Simulation summary

| Formula | Symmetry | System | Functional | Remark | Calculated VBM–CBM gap [eV] | lab value |
|---|---|---|---|---|---|---|
| Hf4CuZn | P4/mmm | - | r2SCAN | - | 0.00 | - |
| CsRbSn2F6 | Pm | on the lattice of CsRbGe2F6 | GW (G0W0@r2SCAN) | - | 4.13 | - |
| In2BiSbS6 | Pmn21 | +1.5% biaxial strain in the (100) plane, other dimensions held | evGW@r2SCAN | - | 2.67 | - |
| hexagonal WC | P-6m2 | +1.6% uniaxial strain along [0001] | r2SCAN | - | 0.00 | unstrained WC (P-6m2): band gap 0 eV (a metal, no gap) |
| HfPtSe3Te | P3m1 | +0.75% biaxial strain in the (0001) plane | HSEsol | - | 0.31 | - |
| ScAlO3 | P21/m | +3% biaxial strain in the (100) plane | HSE06 | - | 6.40 | - |
| barium oxide | P63/mmc | - | PBEsol | - | 2.16 | BaO (rocksalt, Fm-3m): band gap 4.0 eV |
| Ag4BC | P4/mmm | - | HISS | - | 0.00 | - |
| RbK4CuO2Te | P4/mmm | - | PBEsol | - | 1.08 | - |
| Li2TaBiO6 | R3 | +1.5% biaxial strain in the (0001) plane | BLYP | - | 1.64 | - |
| magnesium dititanate | Pmmn | - | PBEsol | - | 3.09 | MgTi2O5 (alloy, Cmcm): band gap 3.4 eV |
| L10 ZnPt | P4/mmm | - | TM | - | 0.00 | - |
| VRh | Cmcm | - | rev-vdW-DF2 | - | 0.00 | - |
| BaCaZnTe3 | Cmcm | +2.25% shear strain between [001] and [100] | DD-PBE0 | - | 2.22 | - |
| ordered NbAs0.125P0.875 | Cmm2 | +1.6% biaxial strain in the (010) plane, other dimensions held | r2SCAN+SOC | - | 0.00 | - |
| GaAl3P3As | Pmm2 | - | DD-r2SCANH | - | 2.31 | - |
| TiSnPtSe6 | P3m1 | +1.2% biaxial strain in the (0001) plane | optB88-vdW | - | 0.00 | - |
| Hf2ZrS4Se2 | P3m1 | - | HSE06+D3(BJ) | - | 1.14 | - |
| Zr4PdPt3Ge4 | P-43m | - | DD-r2SCANH | - | 1.33 | - |
| BaMg2S3 | Immm | - | evGW@r2SCAN | - | 3.85 | - |
| CdPb3S3Se | R3m | on the lattice of MgPb3S3Se | HSE06 | - | 0.87 | - |
| ZrTiSnS6 | P3m1 | - | r2SCAN+D3(BJ) | - | 0.70 | - |
| BaCaCO3F2 | P63/mmc | - | HSE06 | - | 6.92 | - |
| 4H-tin disulfide | P63mc | +4.5% biaxial strain in the (0001) plane | evGW0@r2SCAN | - | 1.87 | unstrained SnS2 (4-layer polytype, P63mc): band gap 2.22 eV (optical absorption) |
| ZrCoPtZn | F-43m | - | rSCAN | - | 0.00 | - |
| Pb2ZnO2I2 | C2/m | - | GW (G0W0@r2SCAN) | - | 3.20 | - |
| KLiSe | P4/nmm | - | HSE06@PBE | - | 3.59 | - |
| BeZn2CdTe4 | P-42m | - | LDA | - | 1.40 | - |
| CdPb3S2Se2 | Pmm2 | - | HSE06 | - | 0.52 | - |
| NaBaAgVSe4 | I-4 | - | HSE06 | doubtful | 0.90 | - |
| GaAl5P5As | Cm | - | r2SCAN | - | 1.82 | - |
| wurtzite gallium nitride | P63mc | +4.5% shear strain between [1-100] and [11-20] | HSE06 | - | 3.06 | unstrained GaN (hexagonal, P63mc): band gap 3.4 eV |